First-principles data

cubic neodymium rhodium telluride NdRhTe (F4̄3m), temperature: 300; r2SCAN+rVV10; lattice contribution to the c-axis thermal conductivity at 300 K from Boltzmann transport theory at the r2SCAN level 3.80 W m⁻¹ K⁻¹
wurtzite indium monoantimonide (P6₃mc); r2SCAN with spin-orbit coupling; E_inv (r2SCAN, negative for inverted bands) -0.18 eV
trigonal hafnium cobalt tin antimonide Hf₂Co₂SnSb (P321); r2SCAN meta-GGA; largest atomic magnetic moment 0.90 μB; volume magnetization μ0M 0.00 T; magnitude of the spin polarisation of the Fermi-level density of states 0.00 %; FM stabilisation energy against the most favourable competing order -27 meV per magnetic atom
monoclinic ordered Mg₂.₅Zn₀.₅Sb₂ (Pm); AMSET without the carriers' screening of phonons (r2SCAN's bands fitted to HSE06's, with spin-orbit coupling); AMSET-calculated electron mobility μe at 300 K 139 cm²/Vs; AMSET power factor at 300 K and optimal electron doping 9.9 μW/(cm K²); Seebeck coefficient calculated with AMSET at 300 K and an electron concentration of 10¹⁹ cm⁻³ -204 μV/K; maximum figure of merit zT under electron doping at 300 K using an assumed lattice thermal conductivity 0.22; AMSET electron mobility along the second-best axis at 300 K 156 cm²/Vs; Fröhlich scattering rate for electrons in the pristine material at 300 K 50.7 per ps
tetragonal Ti₁₁Ge₄Si (I422); r2SCAN meta-GGA; atomic volume 16.1 Å³/atom
orthorhombic zinc germanium diarsenide (Pmc2₁); HSE06 hybrid DFT; computed Eg 0.44 eV [measured: ZnGeAs2 (I-42d): band gap = 1.15 eV]
orthorhombic cesium metatitanate (Cmce); r2SCAN meta-GGA; modulus of rigidity 14 GPa; Young's modulus 37 GPa
orthorhombic cesium gallium oxide CsGaO₂ (Pbca), temperature: 300; Boltzmann equation in PET-MAD, on a structure that the potential relaxed and DFT didn't; average phonon broadening relative to mode frequency at 300 K from the BTE with a machine-learning force field 9.04 %
monoclinic ZnHgCuAgBr₆ (P2); r2SCAN+rVV10; E_form -0.59 eV/atom
orthorhombic lithium metaborate (Pna2₁); G0W0@r2SCAN; smallest direct energy gap from single-shot GW with r²SCAN orbitals and eigenvalues 11.99 eV; G₀W₀/r²SCAN gap difference Eg(direct) − Eg(fundamental) 0.40 eV [measured: LiBO2 (P21/c): optical gap = 7.56 eV (vacuum-UV transmission cutoff)]
Li5ZnN4 (P4/m); r2SCAN meta-GGA; magnetization M 0.00 μB/atom
monoclinic ordered ZnSnAs₁.₅P₀.₅ (C2); r2SCAN+rVV10; largest principal value of the r2SCAN BTE lattice thermal conductivity tensor at 300 K 19.40 W m⁻¹ K⁻¹; κL enhancement of the isotopically pure crystal over natural abundance at 300 K in r2SCAN with van der Waals interactions 2.8 %
Pd3Au2Cd (C2/m); r2SCAN meta-GGA; modulus of rigidity 37 GPa; Young's modulus 103 GPa
orthorhombic copper antimony ditelluride (Pnma), temperature: 300, bands: hse06, carriers: holes, doping: 19; AMSET without the carriers' screening of phonons (r2SCAN's bands fitted to HSE06's, with spin-orbit coupling); AMSET thermopower at 300 K for 10¹⁹ cm⁻³ hole doping 392 μV/K; maximum p-type power factor at 300 K from AMSET 14.5 μW/(cm K²); p-type PF_max (AMSET, best axis, 300 K) 29.3 μW/(cm K²); best-to-worst-axis S²σ ratio at 300 K from AMSET, at the hole concentration that maximises the best-axis S²σ 8.5; p-type zT_max at 300 K for an assumed κ_lat 0.36
Hf2TaAl (Cmcm); r2SCAN meta-GGA; modulus of rigidity 51 GPa; Young's modulus 136 GPa
monoclinic Zn₃BaGeN₄ (Cm); Meep, on r2SCAN with the gap of HSE06; extinction ratio of the wire-grid polariser at a wavelength of 193 nm 36.9 dB; WGP transmittance at 193 nm 23 %
Cs4Te3S3 (P1), (1-10) surface; r2SCAN+rVV10; surface energy σ 0.27 J m-2
BaAuSbTe3 (P21/c); r2SCAN meta-GGA; E_form -0.74 eV/atom
rhombohedral copper sesquioxide (R3̄c); r2SCAN+U; E_form -0.48 eV/atom
cubic lithium yttrium iron hydride LiYFeH₆ (F4̄3m); HSE06 hybrid DFT; computed Eg 3.97 eV
K5CuO2(O2) (Cc), (31-1) surface; r2SCAN+U (remark: may be polar); surface energy σ 0.27 J m-2
trigonal GeSbTe (P3̄m1); r2SCAN+rVV10; modulus of rigidity 22 GPa; Young's modulus 55 GPa
orthorhombic zirconium tungsten rhenium nitride ZrWRe₂N₆ (Amm2); r2SCAN meta-GGA; calculated density 10.55 g/cm3; ΔE vs. competing phases -123 meV/atom; cohesive energy 6.47 eV/atom
rhombohedral zinc beryllium selenide ZnBeSe₂ (R3m), temperature: 300; Boltzmann equation in PBEsol; average lattice thermal conductivity at 300 K from the Boltzmann transport equation (PBEsol) 22.94 W m⁻¹ K⁻¹; lattice thermal conductivity along the least conductive direction at 300 K (BTE, PBEsol) 19.24 W m⁻¹ K⁻¹; max/min anisotropy ratio of κ_lat at 300 K from Boltzmann transport calculations using the PBEsol functional 1.29; PBEsol-BTE average phonon linewidth normalized by frequency at 300 K 0.60 %; fraction of lattice thermal conductivity due to wave-like tunneling at 300 K from the Boltzmann transport equation with PBEsol 0.00 %
cubic calcium telluride CaTe₂ (Pa3̄); r2SCAN+rVV10; bulk modulus B 34 GPa
Al2GeTe (I-42d); the Wannier-Mott model (on r2SCAN's masses and permittivity) (remark: by the Wannier-Mott model); computed excitonic binding energy entering the optical bandgap 0.02 eV
orthorhombic Al₂GaFeMg₂O₈ (C222₁); r2SCAN+U; calculated density 4.32 g/cm3; ΔE vs. competing phases 9 meV/atom
AgBiSnSe3 (P3m1); r2SCAN+rVV10; E_form -0.36 eV/atom
ErRu2Si2 (I4/mmm), (001) surface; r2SCAN meta-GGA; surface energy σ 1.64 J m-2
RuCuZn4 (Amm2); r2SCAN meta-GGA; E_form -0.03 eV/atom
orthorhombic barium bismuth aluminum telluride Ba₂BiAlTe₅ (Pnma); r2SCAN meta-GGA; magnetization M 0.00 μB/atom
cubic holmium antimonide Ho₄Sb₃(411) surface (I4̄3d); r2SCAN+rVV10; surface energy σ 1.23 J m-2